Computed values

We ran HSE06@PBE on the 4H-SiC (10-10) surface (P6_3mc) (film thickness: 10.7 Å, termination: H) and found that its ionization potential (IP) is 5.60 eV.
When a 2D sheet of ZrMoS4 (Pmma) (1-layer-thick film) is calculated with r²SCAN+rVV10, the ionization potential (IP) is 6.32 eV.
When the Sc3AlN4 (010) surface (C2/m) (film thickness 4.6 Å) is calculated with r2SCAN, the ionization potential (IP) is 3.68 eV.
When the (010) surface plane of thenardite (Na2SO4) (film thickness 11.9 Å) is calculated with WC, the ionization potential (IP) is 6.17 eV.
We ran PBEsol on the Sc4AlN5 (010) surface (Immm) (film thickness 6.7 Å) and found that its ionization potential (IP) is 3.71 eV.
When the (10-10) surface of R8 Si (R-3) (6.1 Å film, hydrogen-capped) is calculated with HSE06, the ionization potential (IP) is 5.46 eV.
We ran HSE06@PBE on the tetragonal rutile SnO2 (100) surface (film thickness 11.9 Å) and found that its ionization potential (IP) is 9.36 eV. As measured, SnO2 (rutile, P42/mnm) has an ionisation energy of 8.5 eV.
When a 2D sheet of Ge4SSeTe2 (Pm) (1-layer-thick film) is calculated with rev-vdW-DF2 (remark: doubtful), the ionization potential (IP) is 4.71 eV.
We ran HSE06@PBE on a sheet of Sb2Te3 (Pnma) (1 layer) and found that its ionization potential (IP) is 5.03 eV.
When the (11-20) surface of InGaSbAs (P3m1) (4.4 Å film) is calculated with PBEsol, the ionization potential (IP) is 5.25 eV.
When the InI (100) surface (Cmcm) (film thickness 4.7 Å) is calculated with PBEsol, the ionization potential (IP) is 5.20 eV.
When a 2D sheet of Hf2ZrS6 (C2/m) (2 layers thick) is calculated with PBE, the ionization potential (IP) is 6.60 eV.
When the Ruddlesden-Popper Ba2SnO4 (001) surface (I4/mmm) (film thickness 19.9 Å) is calculated with PBEsol, the ionization potential (IP) is 3.80 eV.
When the SnSiO4 (100) surface (P-42_1m) (film thickness 9.1 Å) is calculated with LDA, the ionization potential (IP) is 7.55 eV.
We ran r²SCAN+rVV10 on the Ga2Al2P3As (010) surface (Cm) (film thickness 7.9 Å) and found that its ionization potential (IP) is 5.74 eV.
We ran r2SCAN on the cubic AlP (110) surface (film thickness 7.7 Å) and found that its ionization potential (IP) is 6.06 eV.
When a (110) surface slab of InSb (thickness ~14 Å, As replacing the outermost Sb atoms) is calculated with HSE06, the ionization potential (IP) is 4.94 eV.
When the GaAl2SbAs2 (100) surface (I-4m2) (film thickness 8.4 Å) is calculated with RPBE, the ionization potential (IP) is 4.65 eV.
When the orthorhombic LiInSe2 (010) surface (film thickness 12.8 Å) is calculated with r²SCAN+rVV10, the ionization potential (IP) is 6.34 eV.
When a sheet of CrOCl (Pmmn) (2 layers) is calculated with r2SCAN, the ionization potential (IP) is 6.43 eV.
We ran PBE on the (110) surface of Na4H3F (P4/mmm) (12.0 Å film) and found that its ionization potential (IP) is 4.33 eV.
We ran PBE+D3(BJ) on the InAlB2Sb4 (010) surface (Cm) (film thickness 6.1 Å) and found that its ionization potential (IP) is 3.92 eV.
We ran r²SCAN+D4 on a 2D sheet of InGaSe2 (P3m1) (3 layers thick) (remark: doubtful) and found that its ionization potential (IP) is 5.98 eV.
When the (001) surface plane of low cristobalite (SiO2) (film thickness 7.1 Å) is calculated with PW91, the ionization potential (IP) is 7.90 eV. In the lab, SiO2 (amorphous) shows an ionisation energy of 9.4 eV.